Calculated properties

| compound | symmetry | case | theory | remark | result | experimental value |
|---|---|---|---|---|---|---|
| MoSe8V2W | Cm, #8 | -2.4% biaxial strain in (100), no Poisson relaxation | vdW-DF-cx | - | near-Fermi-level density of states (DOS, window half-width ≈ 0.4 eV) 0.423 states/eV per atom | - |
| Au2O4Sc | I4_1/a, #88 | in the unit cell of ScCu2O4 | r²SCAN | - | near-Fermi-level density of states (DOS, window half-width ≈ 0.4 eV) 0.456 states/eV per atom | - |
| Ge6Mn6Zr | P6/mmm, #191 | parallel spins | PBEsol+SOC | - | near-Fermi-level density of states (DOS, window half-width ≈ 0.4 eV) 0.590 states/eV per atom; highest spin moment of any atom 2.010 Bohr magnetons; highest atom-resolved orbital moment m_L in absolute value 0.024 Bohr magnetons | Ge6Mn6Zr (P6/mmm): ordered moment = 2.15 μB (for Mn, 2 K, neutron powder diffraction) |
| BaCa2CuO8Si2 | P-3m1, #164 | - | r²SCAN | - | near-Fermi-level density of states (DOS, window half-width ≈ 0.4 eV) 0.180 states/eV per atom; spin polarization near the Fermi level -100 %; highest spin moment of any atom 0.733 Bohr magnetons | - |
| AuCu3-type Pd3Y | - | - | GGA-PBEsol | - | near-Fermi-level density of states (DOS, window half-width ≈ 0.4 eV) 0.616 states/eV per atom | - |
| Ta2WPtSe8 | P-6m2 | - | HSE06+D3(BJ) | - | near-Fermi-level density of states (DOS, window half-width ≈ 0.4 eV) 0.380 states/eV per atom | - |
| monoclinic O49W18 | - | - | r²SCAN | - | near-Fermi-level density of states (DOS, window half-width ≈ 0.4 eV) 0.189 states/eV per atom | - |
| AlCo2GaTa8 | P422, #89 | (001)-plane biaxial strain: -1% | GGA-PBEsol | - | near-Fermi-level density of states (DOS, window half-width ≈ 0.4 eV) 0.794 states/eV per atom; energy relative to the unstrained structure 4.356 meV per atom; mean in-plane stress σ_∥ (positive = tensile) -4.346 GPa | - |
| Ca4ZnCd | P4/nmm | - | r²SCAN | - | near-Fermi-level density of states (DOS, window half-width ≈ 0.4 eV) 0.721 states/eV per atom | - |
| AsCaCu4Sb | Cmmm, #65 | pressurized to 3 GPa | r²SCAN | - | near-Fermi-level density of states (DOS, window half-width ≈ 0.4 eV) 0.212 states/eV per atom | - |
| Ba3Fe2NbS9 | P-3m1, #164 | - | HSE | - | near-Fermi-level density of states (DOS, window half-width ≈ 0.4 eV) 0.279 states/eV per atom; spin polarization near the Fermi level -4.83 %; highest spin moment of any atom 3.976 Bohr magnetons | - |
| Ba2Mg4NiPt | Pm, #6 | - | HSEsol | - | near-Fermi-level density of states (DOS, window half-width ≈ 0.4 eV) 0.476 states/eV per atom | - |
| Co3FeTi12 | C2/m, #12 | (001)-plane biaxial strain: -1% | GGA-PBEsol | - | near-Fermi-level density of states (DOS, window half-width ≈ 0.4 eV) 1.184 states/eV per atom; energy relative to the unstrained structure 2.437 meV per atom; mean in-plane stress σ_∥ (positive = tensile) -2.323 GPa | - |
| Co4FeNi12Pt | P-1, #2 | - | HSE | - | near-Fermi-level density of states (DOS, window half-width ≈ 0.4 eV) 0.264 states/eV per atom; spin polarization near the Fermi level -20.76 %; highest spin moment of any atom 3.341 Bohr magnetons | - |
| Ga2Sb4N3P3 | P3m1 | - | r²SCAN | - | near-Fermi-level density of states (DOS, window half-width ≈ 0.4 eV) 0.348 states/eV per atom | - |
| 4Hc-Se2Ta | - | - | HSE06+D3(BJ) | - | near-Fermi-level density of states (DOS, window half-width ≈ 0.4 eV) 0.508 states/eV per atom | - |
| Co2MnPt9 | P4/mmm, #123 | - | TM | - | near-Fermi-level density of states (DOS, window half-width ≈ 0.4 eV) 0.835 states/eV per atom; spin polarization near the Fermi level -8.61 %; highest spin moment of any atom 3.755 Bohr magnetons | - |
| NbSn2Te8Ti | P3m1, #156 | - | BEEF-vdW | - | near-Fermi-level density of states (DOS, window half-width ≈ 0.4 eV) 0.654 states/eV per atom | - |
| Pt5SSe8Te | P3m1 | -1% biaxial strain in the (0001) plane | r2SCAN+D3(BJ) | doubtful | near-Fermi-level density of states (DOS, window half-width ≈ 0.4 eV) 0.247 states/eV per atom | - |
| TiMo2Si3C6 | P3m1 | - | r²SCAN | - | near-Fermi-level density of states (DOS, window half-width ≈ 0.4 eV) 0.308 states/eV per atom | - |
| ScMn2B6 | Immm | no spin | WC | - | near-Fermi-level density of states (DOS, window half-width ≈ 0.4 eV) 0.479 states/eV per atom | - |
| PPt2 | I4/mcm, #140 | in the unit cell of Ni2P | GGA-PBEsol | - | near-Fermi-level density of states (DOS, window half-width ≈ 0.4 eV) 0.426 states/eV per atom | - |
| Mo3Se4Te4V | Pm, #6 | - | r²SCAN | - | near-Fermi-level density of states (DOS, window half-width ≈ 0.4 eV) 0.357 states/eV per atom | - |
| HfPt4Te10 | C2/m, #12 | pressurized to 3 GPa | LDA | - | near-Fermi-level density of states (DOS, window half-width ≈ 0.4 eV) 0.386 states/eV per atom | - |